Calculated properties

Q: What does DFT (LDA) give for ordered W$_{0.5}$Mo$_{0.5}$O$_2$ (space group P$\bar{6}$m2)?
A: The hole mass (harmonic mean over directions) is 0.486 m_e.

Task: estimate the PBE+D3(BJ) result for NbMoSe3Te (space group P3m1) (+0.8% biaxial strain in the (0001) plane).
Answer: volume 21.8 Å³ per atom

Task: estimate the DFT (LDA) result for CrNbTe4 (space group P2/m) (on the lattice of CrVTe4).
Answer: net magnetic moment 0.37 μB per atom

Task: estimate the DFT-r2SCAN result for Ga2AlN3 (space group P63mc).
Answer: calculated band gap 3.01 eV
As measured, Ga2AlN3 (alloy, P63mc) has a band gap of 4.09 eV (film, photoluminescence peak).

Q: What does DFT-PBE give for Fe$_3$Ni$_4$Hg (space group Pmmm) (biaxially strained by +1.6% in the (001) plane)?
A: The calculated band gap is 0.00 eV.

Q: What does DFT-PBEsol give for CoIr$_3$Ni$_2$Si$_3$ (space group P3m1)?
A: The net magnetic moment is 0.13 μB per atom.

Q: What does r2SCAN+rVV10 give for YSc$_2$AlN$_4$ (space group Cm)?
A: The calculated smallest direct gap is 1.714 eV.

Task: estimate the BKS (force field) result for stishovite (silica) (+2.4% shear, axes [100] and [001]).
Answer: energy relative to the unstrained cell 3.779 meV/atom and shear stress 6.612 GPa